DFT results

crystal, space group, case, theory, result, experiment
cubic mercury telluride (HgTe), "F-43m, cubic", -, AM05, volume 36.0 Å³ per atom, volume 34.01 Å³/atom (diffraction)
Na2H2OSe, Pm, at 8 GPa, HSEsol, theoretical band gap 3.43 eV, -
monoclinic Na2CO3, "C2/m, monoclinic", -1% biaxial strain in the (010) plane, PET-MAD-S 1.6 (machine-learned potential), volume 11.0 Å³ per atom, "unstrained Na2CO3 (C2/m): volume 11.39 Å³/atom (110 K, diffraction)"
orthorhombic tantalum niobium sulfide (TaNb3S8), "Cmmm, orthorhombic", -, DFT-PBEsol, density 5.014 g/cm³; mean distance to the nearest neighbour 2.407 Å; lattice constant a 8.478 Å; lattice constant b 8.489 Å; lattice constant c 6.591 Å; mean distance from the S site to its 3 nearest neighbours 2.434 Å, -
rhombohedral zinc tin oxide (ZnSnO3), "R32, rhombohedral", -, DFT-PBEsol, mean electron effective mass 0.18 electron masses, -
Fe2Co2Pt, I4mm, on the lattice of Fe2Co2Ni, DFT (LDA), theoretical band gap 0.00 eV, -
monoclinic titanium hafnium oxide (Ti2HfO5), "Cm, monoclinic", -, DFT-PBEsol, volume 11.6 Å³ per atom, -
PbSrNb2O6, P4/mmm, -, LAK, theoretical band gap 0.00 eV, -
MnFePd3Ni3, P-4m2, +1% uniaxial strain along [110], DFT-PBEsol, net magnetic moment 1.21 μB per atom, -
tetragonal lanthanum iridium silicide (LaIrSi3), "I4mm, tetragonal", -1.5% biaxial strain in the (110) plane, DFT (r2SCAN), lattice constant a 4.283 Å; lattice constant c 9.720 Å; density 7.741 g/cm³; mean distance to the nearest neighbour 2.522 Å; shortest distance from Si to its first shell of neighbours 2.366 Å; longest distance from Si to its first shell of neighbours 2.583 Å, "unstrained LaIrSi3 (BaNiSn3 type, I4mm): a = 4.278, c = 9.831 Å (powder x-ray diffraction)"
Cs2Li2SiO4, P-1, -2.4% biaxial strain in the (100) plane, DFT-PBE, longest distance from O to its first shell of neighbours 1.687 Å; strain normal to the (100) plane 1.556 %, -
Sr2MgSn2O7, P-421m, -, DFT (r2SCAN), volume 16.6 Å³ per atom, -